{"compound": "NaLiVBr6", "space_group": "C2", "method": "HSE06 hybrid DFT", "computed band gap [eV]": 1.5}
{"compound": "BaMn2CmO6", "space_group": "P4/mmm", "method": "HSE06 hybrid DFT", "computed band gap [eV]": 0.0}
{"compound": "Na2ZnSe2", "space_group": "Ibam", "expt.": "band gap 2.9 eV (powder, diffuse reflectance)", "method": "HSE06 hybrid DFT", "computed band gap [eV]": 2.9}
{"compound": "C20H16FeN6O10", "space_group": "P-1", "method": "HSE06 hybrid DFT", "computed band gap [eV]": 2.2}
{"compound": "Zr2TiPt4Sb4", "space_group": "I-42m", "method": "HSE06 hybrid DFT", "computed band gap [eV]": 1.1}
{"compound": "Li3AmTe3", "space_group": "R-3", "method": "HSE06 hybrid DFT", "computed band gap [eV]": 0.5}
{"compound": "Y2Mn3FeSi4", "space_group": "P-4m2", "method": "r2SCAN meta-GGA", "computed band gap [eV]": 0.0}
{"compound": "MoRh3Zn2", "space_group": "P4/mmm", "method": "r2SCAN meta-GGA", "computed band gap [eV]": 0.0}
{"compound": "Cs2Na2BaF7", "space_group": "C2/m", "method": "HSE06 hybrid DFT", "computed band gap [eV]": 1.0}
{"compound": "Rb3SmSc2Te6", "space_group": "C2/m", "method": "HSE06 hybrid DFT", "remark": "4f levels left out", "computed band gap [eV]": 1.7}
{"compound": "Cr2Rh8Pt", "space_group": "C2/m", "method": "r2SCAN meta-GGA", "computed band gap [eV]": 0.0}
{"compound": "Ta2Ru5B2As", "space_group": "P4/mbm", "method": "r2SCAN meta-GGA", "computed band gap [eV]": 0.0}